When substitutional Al on the Fe site (AlFe) in Sc2FePt (space group Fm-3m, cubic) (site fraction 1/8) is calculated with DFT-PBEsol, the lattice constant a is 6.367 Å, the mean distance from the doped site to its 8 nearest neighbours is 2.843 Å and the change in volume per atom is 1.972 %.
When Rh3Bi2Se2 (space group C2/m, monoclinic) is calculated with DFT (r2SCAN), the lattice constant a is 11.46 Å, the lattice constant b is 8.409 Å and the lattice constant c is 8.358 Å. Experiment gives it a = 11.413, b = 8.368 Å (295 K, synchrotron powder X-ray diffraction, on the paper's own axes).
We ran DFT (r2SCAN) on substitutional Pd on the Si site (PdSi) (site 7 of 7) in 21R-carborundum (14.3% Pd-doped) and found that its lattice constant a is 3.075 Å, its lattice constant c is 54.62 Å, its mean distance from the doped site to its 4 nearest neighbours is 2.080 Å and its change in volume per atom is 3.099 %.
We ran DFT (r2SCAN) on substitutional Zn on the Ga site (ZnGa) (site 1 of 2) in InGa2Al3Sb6 (space group Pm, monoclinic) (site fraction 1/8) and found that its lattice constant a is 6.225 Å, its lattice constant b is 4.384 Å, its lattice constant c is 13.21 Å, its mean distance from the doped site to its 4 nearest neighbours is 2.632 Å and its change in volume per atom is -0.224 %.
When substitutional Ge on the Ag site (GeAg) in delafossite silver aluminium oxide (space group R-3m, rhombohedral) (25% Ge-doped) is calculated with DFT (r2SCAN), the lattice constant a is 2.857 Å, the lattice constant c is 18.53 Å, the mean distance from the doped site to its 2 nearest neighbours is 2.132 Å and the change in volume per atom is -0.749 %.
When substitutional As on the N site (AsN) in Ga2NP (space group P-4m2, tetragonal) (site fraction 1/8) is calculated with DFT (r2SCAN), the lattice constant a is 3.605 Å, the lattice constant c is 9.897 Å, the mean distance from the doped site to its 4 nearest neighbours is 2.362 Å and the change in volume per atom is 4.633 %.
We ran DFT (r2SCAN) on substitutional Cd on the Zn site (CdZn) in Mg2ZnAs2 (space group P3m1, trigonal) (site fraction 1/6) and found that its lattice constant a is 4.162 Å, its lattice constant c is 6.749 Å, its mean distance from the doped site to its 7 nearest neighbours is 2.875 Å and its change in volume per atom is 1.485 %.
We ran DFT (r2SCAN) on substitutional Ag on the Au site (AgAu) in NaAuC2 (space group P4/mmm, tetragonal) (site fraction 1/16) and found that its lattice constant a is 3.726 Å, its lattice constant c is 5.208 Å, its mean distance from the doped site to its 2 nearest neighbours is 2.022 Å and its change in volume per atom is 0.058 %.
When substitutional As on the Ge site (AsGe) in Mn2Ge (space group P63/mmc, hexagonal) (16.7% As-doped) is calculated with DFT-PBEsol, the lattice constant a is 4.099 Å, the lattice constant c is 4.971 Å, the mean distance from the doped site to its 11 nearest neighbours is 2.541 Å and the change in volume per atom is -0.639 %.
We ran DFT (r2SCAN) on MgZrRuRh (space group P4mm, tetragonal) and found that its lattice constant a is 3.217 Å and its lattice constant c is 6.254 Å.
When substitutional As on the S site (AsS) in CdZn3S2Te2 (space group P-4m2, tetragonal) (site fraction 1/8) is calculated with DFT (r2SCAN), the lattice constant a is 4.122 Å, the lattice constant c is 11.92 Å, the mean distance from the doped site to its 4 nearest neighbours is 2.400 Å and the change in volume per atom is 0.573 %.
We ran DFT-PBEsol on a substitutional Si dopant (SiCo) in fcc cobalt metal (site fraction 1/27) and found that its lattice constant a is 3.466 Å, its mean distance from the doped site to its 12 nearest neighbours is 2.472 Å and its change in volume per atom is -0.403 %.
We ran DFT (r2SCAN) on Sc3GaCN (space group P-3m1) and found that its lattice constant a is 3.245 Å and its lattice constant c is 19.78 Å.
When Cs2SiS3 (space group C2/m, monoclinic) is calculated with hybrid DFT (HSE06), the lattice constant a is 13.94 Å, the lattice constant b is 7.228 Å and the lattice constant c is 10.15 Å.
We ran DFT (r2SCAN) on VPdAu (space group I4mm, tetragonal) and found that its lattice constant a is 2.768 Å, its lattice constant c is 11.81 Å, its density is 13.01 g/cm³, its mean distance to the nearest neighbour is 2.682 Å and its shortest distance between two atoms is 2.642 Å.
We ran r2SCAN+D3(BJ) on substitutional Ca on the Bi site (CaBi) (site 2 of 2) in SrBi2O4 (space group C2/m, monoclinic) (site fraction 1/8) and found that its lattice constant a is 18.82 Å, its lattice constant b is 4.297 Å, its lattice constant c is 5.960 Å, its mean distance from the doped site to its 4 nearest neighbours is 2.277 Å and its change in volume per atom is -4.199 %.